First-principles data

crystal & symmetry & system & theory & calculated band gap E$_g$ [eV] & experiment \\
\hline
Mo2RuNi & Pmm2 & - & PBEsol & 0.00 & - \\
Ag$_4$Br$_3$I & #121 & - & HSE06 & 2.42 & AgBr0.75I0.25 (alloy, Fm-3m): band gap 2.45 eV (4.2 K, analysis of the indirect optical absorption edge) \\
Co$_4$As$_2$P$_2$SeS$_3$ & #1 & - & GW (G0W0 from HSE06) & 2.25 & - \\
AgInGa$_4$TeS$_3$Se$_4$ & #8 & - & B3LYP & 1.62 & - \\
CsMgH3 & R-3m & - & N12 & 2.65 & - \\
NbWAl & I4mm & on the lattice of VWAl & r²SCAN & 0.00 & - \\
BaNiBiO$_6$ & #149 & - & r²SCAN & 0.00 & - \\
wurtzite BP & P63mc & - & r²SCAN & 1.20 & BP (adamantine, F-43m): band gap 2.0 eV (300 K) \\
Rb$_3$NaLiI$_5$ & #44 & - & HISS & 4.88 & - \\
Ni$_3$ZnSi$_2$ & #191 & - & HSE06 & 0.00 & - \\
Zn$_4$InGaO$_7$ & #194 & (0001) plane strained biaxially by +1.2% & DD-r²SCANH & 3.70 & Zn4InGaO7 (amorphous): optical gap 2.85 eV (298 K, nominal target composition, film Zn content differs, Tauc plot) \\
AlBP$_2$ & #160 & - & rSCAN & 0.86 & - \\
Mg$_6$ZrO$_8$ & #225 & - & evGW@r²SCAN & 7.76 & - \\
PdAgC2 & R-3m & - & HSE06 & 0.00 & - \\
Ge$_7$S$_2$SeTe$_4$ & #160 & - & r²SCANh & 0.52 & - \\
Eu$_4$O$_4$SeS & #12 & - & MVS & 0.00 & - \\